Calculated properties

tetragonal Ti$_{4}$TaGe$_{5}$ (P4/mmm)
functional: PBEsol+DMFT
largest persistent d-electron local moment in the paramagnet: 0.139 Bohr magnetons
largest instantaneous d-electron local moment: 1.617 Bohr magnetons
quasiparticle mass enhancement: 1.130

orthorhombic SnCu$_{3}$O$_{4}$ (Fmm2)
functional: HSE06
calculated band-gap energy: 0.0 eV

trigonal Zr$_{2}$Ni$_{4}$GaSb (P-3m1)
functional: MACE-MPA-0 (machine-learned potential)
elastic stiffness coefficient c$_{44}$: 73.25 GPa
Poisson's ratio (Voigt–Reuss–Hill average): 0.300
v$_{L}$ (polycrystal): 5.537 km/s
S-wave velocity of the polycrystalline material: 2.962 km/s
θ$_{D}$ from elastic constants: 396.1 K

rhombohedral TlInB$_{2}$O$_{6}$ (R-3)
functional: r2SCAN
m$_{e}$*: 0.46 mₑ

monoclinic Tl$_{2}$SnSeTe (P2$_{1}$/m), constrained to the K$_{2}$SnSeTe lattice
functional: r2SCAN50
calculated band-gap energy: 2.5 eV

rhombohedral Al$_{4}$BN$_{4}$As (R3m), at p = 1 GPa
functional: LDA
average DOS within approximately ±0.2 eV of the Fermi level: 0.108 states/eV per atom

monoclinic Ni$_{2}$Cu$_{3}$Au$_{3}$ (P2/m)
functional: r2SCAN
volume: 14 A^3/atom

wurtzite-stannite Cu$_{2}$CdSiS$_{4}$, at p = 2.5 GPa
functional: HSE06
strong optical absorption onset E$_{onset}$ at 10 μm⁻¹: 4.058 eV
reflectivity at 589 nm: 18.33 %
index of refraction n for 589 nm light: 2.497
Im(ñ) at 589 nm: 0.000
index of refraction n for 193 nm light: 2.615
Im(ñ) at 193 nm: 1.439

tetragonal Co$_{4}$Ag$_{3}$ (I4/mmm)
functional: PBEsol+DMFT
largest persistent d-electron local moment in the paramagnet: 1.115 Bohr magnetons
largest instantaneous d-electron local moment: 1.698 Bohr magnetons
quasiparticle mass enhancement: 3.449

Cd3MgS2Te2 (Pmm2), -1.6% biaxial strain in the (100) plane
functional: BLYP+D3
m$_{e}$*: 0.12 mₑ

SiP (P63mc)
functional: rev-vdW-DF2
volume: 18 A^3/atom
measured: SiP (Cmc21): volume = 20.64 Å³/atom (293 K, diffraction)

monoclinic Ge$_{3}$Si$_{4}$C$_{3}$ (Cm)
functional: AM05
average DOS within approximately ±0.2 eV of the Fermi level: 0.098 states/eV per atom

La4In5Te13 (Pbam)
functional: PBEsol
lowest ω$_{opt}$(Γ) (< 0 if imaginary): -32.90 cm⁻¹

trigonal Pt$_{2}$Mg$_{3}$ (P-3m1)
functional: HSE12s
average DOS within approximately ±0.2 eV of the Fermi level: 0.311 states/eV per atom
G$_{VRH}$: 36.50 GPa
Young's modulus E in the Hill approximation: 96.53 GPa
elastic stiffness coefficient c$_{11}$: 135.8 GPa
elastic stiffness coefficient c$_{12}$: 69.74 GPa
elastic stiffness coefficient c$_{13}$: 60.36 GPa

monoclinic In$_{3}$TiCu$_{2}$O$_{6}$ (C2/m)
functional: HSE06
remark: doubtful
spin polarization around the Fermi energy: -0.46 %

hexagonal Kr (P6$_{3}$/mmc)
functional: rev-vdW-DF2
median optical transition energy: 12.39 eV

monoclinic YZrFeGe$_{2}$ (C2/m)
functional: WC
remark: doubtful: it includes the strain energy of another functional's geometry
E$_{form}$: -0.7 eV/atom

trigonal PbSnZn$_{2}$Te$_{4}$ (P3m1)
functional: r2SCAN+D3(BJ)
m$_{e}$*: 0.53 mₑ

monoclinic Mg$_{3}$SnSi$_{2}$O$_{8}$ (C2/m), -2% equibiaxial strain in (100)
functional: PBEsol
remark: doubtful
hole effective mass m$_{h}$* harmonically averaged over directions: 2.380 mₑ

trigonal Pt$_{4}$Cu$_{2}$Se$_{3}$S$_{3}$ (P3m1)
functional: r2SCAN
E$_{form}$: -0.3 eV/atom

Ca4ZnCu5In2 (Amm2), on the lattice of Ca4ZnCu5Al2
functional: PBEsol
average DOS within approximately ±0.4 eV of the Fermi level: 0.446 states/eV per atom

Fe5Hg (Cmmm)
functional: r2SCAN
average DOS within approximately ±0.2 eV of the Fermi level: 0.603 states/eV per atom
spin polarization around the Fermi energy: -50.12 %
largest local spin magnetic moment μ$_{spin}$: 2.875 Bohr magnetons

NiAu3In (I4mm), -1% biaxial strain in the (100) plane
functional: r2SCAN
average DOS within approximately ±0.2 eV of the Fermi level: 0.501 states/eV per atom
E$_{strain}$: -0.127 meV atom⁻¹
avg. in-plane stress (+ = tension): 0.091 GPa

triclinic C$_{10}$H$_{12}$P$_{2}$ (P-1)
functional: r2SCAN+D3(BJ)
lowest ω$_{opt}$(Γ) (< 0 if imaginary): 44.75 cm⁻¹

SnH4 (C2/c)
functional: GW (G₀W₀@r2SCAN)
calculated smallest valence-to-conduction band gap at the same k-point: 8.141 eV

orthorhombic LiSb$_{3}$O$_{4}$Br$_{2}$ (Amm2)
functional: r2SCAN
hole effective mass m$_{h}$* harmonically averaged over directions: 0.893 mₑ

monoclinic WCr$_{3}$P$_{6}$Sb$_{2}$ (Cm)
functional: SevenNet-l3i5 (machine-learned potential)
G$_{VRH}$: 40.43 GPa
Young's modulus E in the Hill approximation: 107.9 GPa
Poisson's ratio (Voigt–Reuss–Hill average): 0.335
v$_{L}$ (polycrystal): 4.812 km/s
S-wave velocity of the polycrystalline material: 2.400 km/s
θ$_{D}$ from elastic constants: 323.9 K

GeTe (I4/mmm)
functional: SCAN+rVV10
average DOS within approximately ±0.2 eV of the Fermi level: 0.301 states/eV per atom
avg. Fermi velocity v$_{F}$: 8.168 10⁵ m/s

triclinic Ga$_{5}$NPAs$_{3}$ (P1), P1 atomic arrangement with 45% mixed pairs
functional: PET-OMat-S (machine-learned potential)
E$_{form}$: -0.3 eV/atom

cubic AuIn$_{2}$ (Fm-3m), +3% equibiaxial strain in (110)
functional: HISS+SOC
volume: 24 A^3/atom
measured: unstrained AuIn2 (Fm-3m): volume = 22.91 Å³/atom (diffraction)

rhombohedral Mg$_{2}$LaTaO$_{6}$ (R-3)
functional: DD-r2SCANH
strong optical absorption onset E$_{onset}$ at 10 μm⁻¹: 6.926 eV
reflectivity at 589 nm: 9.492 %
index of refraction n for 589 nm light: 1.891
Im(ñ) at 589 nm: 0.000
index of refraction n for 193 nm light: 2.409
Im(ñ) at 193 nm: 0.000

PtAg (Fd-3m)
functional: r2SCAN
volume: 16 A^3/atom